A neutral vacancy on the Sc sublattice (V_{Sc}) (13-fold site) in trigonal Sc6PtSn2 intermetallic [No. 157] (27 atoms/cell) was studied in hybrid DFT (HSE06), where its density of states within about 0.4 eV of the Fermi level equals 0.726 states/eV per atom.
Within hybrid DFT (HSE06), the (10-10) face of hexagonal zirconium manganese aluminum silicide (Zr3MnAl3Si2) [No. 189] (t_film = 22.7 Å) is found to have a work function of 3.60 eV.
rhombohedral BeZn4S3Te2 [No. 160] was studied in EV93 (remark: doubtful), where its mean electronic relative permittivity equals 6.383 and its long-wavelength refractive index (mean over directions) equals 2.526.
Within DFT (PBEsol), tetragonal scandium nickel germanide (ScNi2Ge3) [No. 139] is found to have a density of states within about 0.4 eV of the Fermi level of 0.513 states/eV per atom, a shear modulus (Hill average) of 53.09 GPa, a Young's modulus (Hill average) of 139.7 GPa, an elastic constant C11 of 204.0 GPa, an elastic constant C12 of 45.45 GPa and an elastic constant C13 of 111.0 GPa.
Ba substituting for Rb (Ba_{Rb}) in monoclinic RbBS3 [No. 14] (1-in-8 replacement) was studied in DFT (PBEsol), where its net spin moment of the cell equals 1 μB and its largest spin moment on one atom equals 0.240 μB.
Within PET-OMat-S (machine-learned potential), orthorhombic triiron aluminide [No. 71] is found to have a shear modulus (Hill average) of 47.60 GPa, a Young's modulus (Hill average) of 127.2 GPa, an elastic constant C11 of 256.9 GPa, an elastic constant C12 of 7.83 GPa, an elastic constant C13 of 124.9 GPa and an elastic constant C33 of 139.8 GPa. Measurements on Fe3Al (D03, Fm-3m) find a Young's modulus of 141 GPa (298 K).
The (010) surface of Ag2TeS2Se [Cmc21] (4.2 Å film) was studied in DFT (PBEsol), where its ionization potential equals 5.03 eV.
Within DFT (PBEsol), tetragonal rubidium magnesium silver telluride (RbMgAgTe2) [No. 119] is found to have a volume of 30.8 Å³ per atom.
Ca substituting for La (Ca_{La}) in orthorhombic lanthanum iridium gallium silicide (La2Ir4GaSi3) [No. 21] (1-in-6 replacement) was studied in DFT (PBEsol), where its density of states within about 0.4 eV of the Fermi level equals 0.521 states/eV per atom.
The (110) face of tetragonal Mo4Cr5 intermetallic [No. 139] (t_film = 6.3 Å) was studied in DFT (PBEsol), where its density of states within about 0.2 eV of the Fermi level equals 1.115 states/eV per atom.
Within EAM (force field), orthorhombic CoPd3Ni3 intermetallic [No. 44] is found to have a lowest optical phonon at the zone centre (negative if imaginary) of 56.53 cm⁻¹.
The (110) face of tetragonal ScZrInGa intermetallic [No. 99] (t_film = 8.7 Å) was studied in DFT (PBEsol), where its surface energy equals 1.29 J/m².
Within hybrid DFT (HSE06), InGa3BP5 [R3m] is found to have a calculated band gap of 0.86 eV.
A neutral vacancy on the Ga sublattice (V_{Ga}) (site 1 of 4) in orthorhombic Ga4Se3S [No. 31] (32-atom cell, μ_i = μ_i(pure element)) was studied in SevenNet-l3i5+D3(BJ) (machine-learned potential), where its defect formation energy equals 2.14 eV.
Within optPBE-vdW, Li substituting for Zn (Li_{Zn}) (site 3 of 5) in monoclinic CdZn5S3Se3 [No. 8] (1-in-15 replacement) (remark: doubtful: it includes the strain energy of another functional's geometry) is found to have a substitution energy of 0.08 eV.
Within hybrid DFT (HSE06), Au substituting for Si (Au_{Si}) in sinoite (disilicon dinitride oxide) (1-in-16 replacement) is found to have a lattice constant a of 8.940 Å, a lattice constant b of 5.534 Å, a lattice constant c of 4.872 Å, a mean distance from the doped site to its 4 nearest neighbours of 2.027 Å and a change in volume per atom of 1.271 %.
The (10-10) face of trigonal PtNi2Al3 intermetallic [No. 164] (t_film = 7.2 Å) was studied in TM (remark: doubtful), where its density of states within about 0.2 eV of the Fermi level equals 0.473 states/eV per atom.
Within PET-OMat-S (machine-learned potential), tetragonal Ir2PtCo3 intermetallic [No. 123] is found to have an elastic constant C44 of 160.5 GPa, a Poisson's ratio (Hill average) of 0.151, a longitudinal speed of sound in a polycrystal of 4.399 km/s, a transverse speed of sound in a polycrystal of 2.820 km/s and an elastic Debye temperature of 393.8 K.
Within DFT (r2SCAN), the (11-20) face of trigonal yttrium gallium germanide (YGaGe) [No. 156] (t_film = 4.1 Å) (remark: doubtful: the cells may differ in a second way, such as a distortion that only some of them made, so their differences needn't come from the stated change) is found to have a surface energy of 1.04 J/m².
Within DD-PBE0, α-nickel molybdate is found to have a calculated widest gap near the Fermi level of 3.232 eV, a calculated gap between filled and empty levels of 3.232 eV and a largest spin moment on one atom of 1.668 μB. In the lab, it shows an optical gap of 2.81 eV (powder, UV-Vis diffuse reflectance) and an ordered moment of 1.45 μB (for Ni, 1.5 K, neutron powder diffraction).
Ag substituting for Bi (Ag_{Bi}) in rhombohedral BFO [No. 161] (1-in-6 replacement) was studied in HSE12 (remark: doubtful), where its calculated widest gap near the Fermi level equals 1.479 eV.
Within DFT (r2SCAN), Sr substituting for Ba (Sr_{Ba}) (site 2 of 4) in trigonal Ba7Al13 intermetallic [No. 164] (1-in-14 replacement) is found to have a density of states within about 0.4 eV of the Fermi level of 0.433 states/eV per atom.
Within r2SCAN+SOC, tetragonal ditantalum silicide [No. 140] is found to have a density of states within about 0.4 eV of the Fermi level of 0.492 states/eV per atom.
Within DFT (r2SCAN), monoclinic molybdenum carbide (Mo6C5) [No. 12] is found to have a density of states within about 0.4 eV of the Fermi level of 0.577 states/eV per atom.